Simulation summary

When Ag5Pt5Sn2 (space group Pmmm, #47) is calculated with r²SCAN, the volume per atom is 17.1 Å³/atom.

When NbWTa2Te8 (space group Pmm2, #25) is calculated with rev-vdW-DF2, the volume per atom is 26.4 Å³/atom.

In the lab, unstrained CdSe (P63mc) shows a volume of 28.05 Å³/atom (diffraction). When rock-salt cadmium selenide (+1.5% uniaxial deformation along [001]) is calculated with GGA-PBEsol, the volume per atom is 22.3 Å³/atom.

As measured, unstrained TaO2 (I41/a) has a volume of 11.31 Å³/atom (diffraction). When rutile tantalum dioxide (space group P42/mnm, #136) (-2.4% (110) biaxial strain) is calculated with r2SCAN-L, the volume per atom is 11.4 Å³/atom.

When V3GeC (space group Cmcm) is calculated with PET-OMAD-S (machine-learned potential), the volume per atom is 11.7 Å³/atom.

When ordered SnS0.375Se0.5Te0.125 (space group P4/mmm, #123) is calculated with GGA-PBEsol, the volume per atom is 25.9 Å³/atom.

We ran r2SCAN+D3(BJ) on C18H12N2S2 (space group P-1, #2) and found that its volume per atom is 10.4 Å³/atom.

When SrHg2InBi (space group C2/m) is calculated with BEEF-vdW, the volume per atom is 32.1 Å³/atom.

When Hg5Mg2Te7 (space group R-3m, #166) is calculated with SevenNet-l3i5 (machine-learned potential), the volume per atom is 28.7 Å³/atom.

We ran PET-OMAD-S+D3(BJ) (machine-learned potential) on O1-NiO2 (space group P-3m1) (-1.5% uniaxial strain along [0001]) and found that its volume per atom is 9.6 Å³/atom.

When ScNiCoGe (space group F-43m, #216) (pressurized to 15 GPa) is calculated with GGA-PBEsol, the volume per atom is 11.9 Å³/atom.

When C5H5N3Te (space group P-1, #2) is calculated with rVV10, the volume per atom is 12.0 Å³/atom.

When SiTe2 (space group P21/c) is calculated with GGA-PBEsol (remark: doubtful: it relaxed to a cell whose proportions differ from the given one's by over 8%), the volume per atom is 31.5 Å³/atom.

Measurements on TaN (P6/mmm) find a volume of 11.31 Å³/atom (diffraction). When tantalum nitride (space group P63mc, #186) is calculated with PET-MAD-S 1.6 (machine-learned potential), the volume per atom is 12.9 Å³/atom.

When Al5NPAs3 (space group R3m, #160) (pressurized to 6 GPa) is calculated with r²SCAN, the volume per atom is 18.6 Å³/atom.

We ran SG4 on Sc4Pt3Zn (space group P4/mmm, #123) (+1.6% (001) biaxial strain) and found that its volume per atom is 17.7 Å³/atom.

When HfZr2Se6 (space group P-31c, #163) (-1% (0001) biaxial strain) is calculated with r2SCAN+D3(BJ), the volume per atom is 25.0 Å³/atom.

Experimentally, AgGaTe2 (I-42d) has a volume of 29.51 Å³/atom (diffraction). When silver gallium telluride (space group P-4m2, #115) is calculated with GGA-PBEsol, the volume per atom is 30.0 Å³/atom.

We ran r²SCAN on Ti4O5 (space group I4/m, #87) (+3% uniaxial deformation along [001]) and found that its volume per atom is 10.2 Å³/atom.

We ran MEAM (force field) on B20 PtAl (-2.4% uniaxial deformation along [001]) and found that its volume per atom is 14.4 Å³/atom.

When Mg3HgZn2S6 (space group P1, #1) (P1 chemical order, 50% hetero-pairs) is calculated with GGA-PBEsol, the volume per atom is 21.8 Å³/atom.

We ran GGA-PBEsol on LaTaN2O (space group Fmmm, #69) (-3% uniaxial deformation along [100]) and found that its volume per atom is 12.7 Å³/atom.

We ran SevenNet-0 (machine-learned potential) on BAlAs2 (space group P3m1, #156) and found that its volume per atom is 18.2 Å³/atom.

When ordered Mg0.4Zn0.6S0.4Te0.6 (space group R3m, #160) is calculated with HSE, the volume per atom is 26.7 Å³/atom.